- LaZnGe (P63/mmc): GGA-PBEsol softest optical mode frequency at q = 0 (negative if unstable) 68.58 cm^-1
- tetragonal Sr4Li3AgTe4F4 (I-42m, No. 121), -3% [110] uniaxial strain: r²SCAN cell volume per atom 22.0 Å^3/atom
- monoclinic FrK2AgAu2As2 (C2/m, No. 12): r²SCAN cell volume per atom 29.5 Å^3/atom
- trigonal Ga3Al3As2Sb4 (P3m1, No. 156), (10-10) in-plane biaxial strain of -2.4%, no out-of-plane cell relaxation: r²SCAN E_strain 14.94 meV/atom, ⟨σ∥⟩ (tension positive) -3.850 GPa
- triclinic C16H12N2O8PtS4 (P-1, No. 2), at a pressure of 6 GPa: HSE06+D3(BJ) (remark: doubtful: the cell isn't fully relaxed; without LO-TO splitting) highest optical phonon frequency at Γ 3305 cm^-1
- orthorhombic BiNbO4 (Cmcm, No. 63): GGA-PBEsol cell volume per atom 17.5 Å^3/atom; vs measured: BiNbO4 (P-1): volume = 13.55 Å³/atom (diffraction)
- tetragonal NaAlSiO4 (I-4, No. 82): HSE06+BSE Eb (lowest direct exciton) 1.192 eV, real part of the complex refractive index at 589 nm with excitonic effects 1.622; vs measured: NaAlSiO4 (nepheline, P63): refractive index = 1.537 (at 589 nm)
- monoclinic In4CdS3 (P2/c, No. 13): GGA-PBEsol ΔHf -0.31 eV per atom
- monoclinic Ag3Pd5 (Cm, No. 8): EAM (force field) energy relative to the ordered Imm2 structure -3.431 meV/atom
- Pd3Ga7 (Im-3m): HSE calculated energy gap 0.00 eV
- tetragonal FeCoAl2 (P4/mmm, No. 123): EAM (force field) elastic stiffness c44 69.88 GPa, Poisson's ratio (Voigt–Reuss–Hill average) 0.354, isotropic aggregate VP 5.667 km s⁻¹, speed of sound (shear waves, polycrystal) 2.696 km s⁻¹, elastic Debye temperature θD 382.3 K
- rhombohedral Pb3ZnSTe3 (R3m, No. 160): HSE optical absorption threshold at 10 per micron 2.178 eV, 589 nm reflectivity 32.22 %, real refractive index (589 nm) 3.585, extinction coefficient κ (λ = 589 nm) 0.365, real refractive index (193 nm) 1.103, extinction coefficient κ (λ = 193 nm) 1.776
- Hf2SnO (Cc): LDA cell volume per atom 17.3 Å^3/atom
- Cd2SnZn2Te5 (Cm): GGA-PBEsol cell volume per atom 33.1 Å^3/atom
- rhombohedral PtIn2GeO6 (R3, No. 146), +3.6% [0001] uniaxial strain: LDA E_strain 4.948 meV/atom, σ (uniaxial, tension positive) 3.910 GPa
- Ti3PbO (Pm-3m): r2SCAN+rVV10 cell volume per atom 15.2 Å^3/atom
- rhombohedral KSbTe2 (R3m, No. 160), keeping the RbSbTe2 lattice: GGA-PBEsol bulk modulus 23 GPa
- tetragonal MoRu2Ni (P4/mmm, No. 123): GGA-PBEsol softest optical mode frequency at q = 0 (negative if unstable) 125.0 cm^-1
- trigonal W2MoSiC4 (P3m1, No. 156), ordering with P3m1 symmetry, 30% of pairs unlike: r²SCAN density of states N(E) averaged over approximately EF ± 0.4 eV 0.492 states/eV per atom, total energy with respect to the P3m1 configuration with 20% unlike-atom pairs 3.165 meV/atom
- SiGe7 (P-4m2), -1.5% uniaxial strain along [001]: M06 calculated smallest valence-to-conduction band gap at the same k-point 1.163 eV
- tetragonal LaOs2In2B (P4/mmm, No. 123): r²SCAN density of states N(E) averaged over approximately EF ± 0.2 eV 0.317 states/eV per atom
- orthorhombic Cs2AuBi (Cmcm, No. 63): r²SCAN speed of sound (shear waves, polycrystal) 0.815 km s⁻¹, elastic Debye temperature θD 76.86 K
- rhombohedral Mo3NbC2N2 (R-3m, No. 166): optPBE-vdW density of states N(E) averaged over approximately EF ± 0.2 eV 0.592 states/eV per atom
- rhombohedral AuSbO2 (R-3m, No. 166), (0001) in-plane biaxial strain of -3%: AM05 cell volume per atom 17.0 Å^3/atom
- tetragonal Re3Cr2 (P4/mmm, No. 123): r²SCAN ΔHf 0.15 eV per atom
- Pd8Se7S (P1), at 3 GPa: GGA-PBEsol cell volume per atom 18.7 Å^3/atom
- MoWN4 (P-6m2): GGA-PBEsol orientationally averaged effective hole mass (harmonic average) 0.420 m0
- CaOsF6 (R-3m): GGA-PBEsol (remark: doubtful: the cell is unstable against strain in DFT) elastic stiffness c11 -12.61 GPa, elastic stiffness c12 155.1 GPa, elastic stiffness c13 53.48 GPa, elastic stiffness c33 138.3 GPa, elastic stiffness c44 -205.2 GPa
- monoclinic La3Ru2Sn3 (C2/m, No. 12): GGA-PBEsol bulk modulus 74 GPa
- orthorhombic Al2Se3 (Pna21, No. 33), at a pressure of 1.5 GPa: PET-MAD-S 1.6 (machine-learned potential) cell volume per atom 21.3 Å^3/atom; vs measured: Al2Se3 (Cc) at ambient pressure: volume = 24.63 Å³/atom (diffraction)
- tetragonal Cu4O3 (I41/amd, No. 141): MS-B86bl (remark: doubtful: the average over energy may be far from the value at the Fermi level itself, and can even change the other way) density of states N(E) averaged over approximately EF ± 0.4 eV 0.199 states/eV per atom
- tetragonal Ba2IrO4 (I4/mmm, No. 139): SevenNet-l3i5 (machine-learned potential) elastic stiffness c44 37.77 GPa, Poisson's ratio (Voigt–Reuss–Hill average) 0.315, isotropic aggregate VP 4.653 km s⁻¹, speed of sound (shear waves, polycrystal) 2.419 km s⁻¹, elastic Debye temperature θD 320.0 K